crystal & symmetry & system & functional & remark & volume [Å^3/atom] & experiment \\
\hline
W$_{4}$PI & P4mm & - & optB88-vdW & - & 18.7 & - \\
SnSi3Ge4 & P-43m & +1% biaxial strain in the (001) plane & GFN1-xTB (tight binding) & - & 24.3 & - \\
α-GeTe & R3m & -1.5% biaxial strain in the (11-20) plane & SevenNet-0 (machine-learned potential) & - & 27.8 & unstrained GeTe (Fm-3m): volume 27.27 Å³/atom (diffraction) \\
ordered MoSe$_{0.75}$S$_{1.25}$ & Cm & -3.6% (100) biaxial strain & GFN1-xTB (tight binding) & doubtful: it relaxed to a cell whose proportions differ from the given one's by over 8% & 17.6 & - \\
Sr$_{2}$GaTaO$_{6}$ & I4/m & -3% [001] uniaxial strain & PET-OMat-S (machine-learned potential) & - & 12.6 & unstrained Sr2GaTaO6 (I4/m): volume 12.27 Å³/atom (298 K, diffraction) \\
Fe2Co2Ni & R3m & - & MEAM (force field) & - & 11.3 & - \\
Mg$_{3}$Al$_{4}$ & C2/m & +1% (001) biaxial strain & PET-MAD-S 1.6 (machine-learned potential) & - & 18.5 & - \\
LiLa$_{3}$In$_{4}$ & I4mm & - & SevenNet-0 (machine-learned potential) & - & 29.1 & - \\
PdCdGa4Bi4 & C222 & at 4.5 GPa & BLYP & - & 26.7 & - \\
CoNi3Si4 & Pm & +1% biaxial strain in the (100) plane & PET-MAD-S 1.6 (machine-learned potential) & - & 11.9 & - \\
ordered ZnS$_{0.75}$Se$_{0.25}$ & P3m1 & P = 3 GPa & PBEsol & - & 19.3 & - \\
Ba2LaNbO6 & C2/m & -3% biaxial strain in the (001) plane & PET-OMAD-S (machine-learned potential) & - & 15.6 & unstrained Ba2LaNbO6 (C2/m): volume 16.10 Å³/atom (diffraction) \\
GeSi$_{2}$ & P3m1 & - & PBEsol & - & 20.8 & - \\
NbSiC$_{2}$ & P3m1 & P3m1 configuration, 12% heteroatomic pairs & PBEsol & - & 12.1 & - \\
CdZnSe2 & P3m1 & - & PBE & - & 26.6 & - \\
GeSe$_{2}$ & P3$_{2}$21 & - & LDA & - & 25.0 & - \\
zinc blende AlSb & - & - & MACE-MPA-0 (machine-learned potential) & - & 29.9 & volume 28.86 Å³/atom (diffraction) \\
cubic PbTiO$_{3}$ & Pm$\bar{3}$m & - & PBEsol & - & 12.0 & PbTiO3 (P4mm): volume 12.63 Å³/atom (diffraction) \\
ordered In$_{0.5}$Ga$_{0.25}$Al$_{0.25}$N & Pc & +0.8% (001) biaxial strain & PET-OMat-S+D3(BJ) (machine-learned potential) & - & 13.3 & - \\
HfZrCl8 & P2 & at 4 GPa & PBE+D3(BJ) & - & 23.0 & - \\
Fe$_{3}$Co$_{5}$ & Pmm2 & -0.75% [001] uniaxial strain & PBE & - & 11.3 & - \\
ZrSi$_{5}$N$_{8}$ & I$\bar{4}$ & - & GFN1-xTB (tight binding) & - & 11.0 & - \\
hcp Fe & - & - & PBEsol & - & 9.8 & Fe (Im-3m): volume 11.73 Å³/atom (diffraction) \\
K$_{5}$NBr$_{2}$ & P4/mmm & P = 2 GPa & PBE & - & 30.5 & - \\
Sn$_{5}$Ge$_{3}$Si$_{4}$ & P3m1 & -4.5% [1$\bar{1}$00] uniaxial strain & PET-OMat-S (machine-learned potential) & - & 26.9 & - \\
Pt$_{3}$Ga$_{7}$ & Im$\bar{3}$m & - & PBE & - & 17.6 & - \\
Al4NPSb2 & R3m & - & r2SCAN & - & 22.0 & - \\
BaSrTi2O6 & P4/mmm & +1.5% uniaxial strain along [001] & rigid-ion Morse (force field) & - & 12.5 & - \\
CuSn & R$\bar{3}$m & - & PBEsol & - & 18.2 & CuSn (P63/mmc): volume 19.33 Å³/atom (diffraction) \\
PbCdSSe & P4/mmm & - & PBEsol & - & 23.9 & - \\
Si5C3 & Pm & -1% uniaxial strain along [100] & PBEsol & - & 12.5 & - \\
Fe5Co3PtNi & Amm2 & +1% biaxial strain in the (001) plane & PBEsol & - & 11.4 & - \\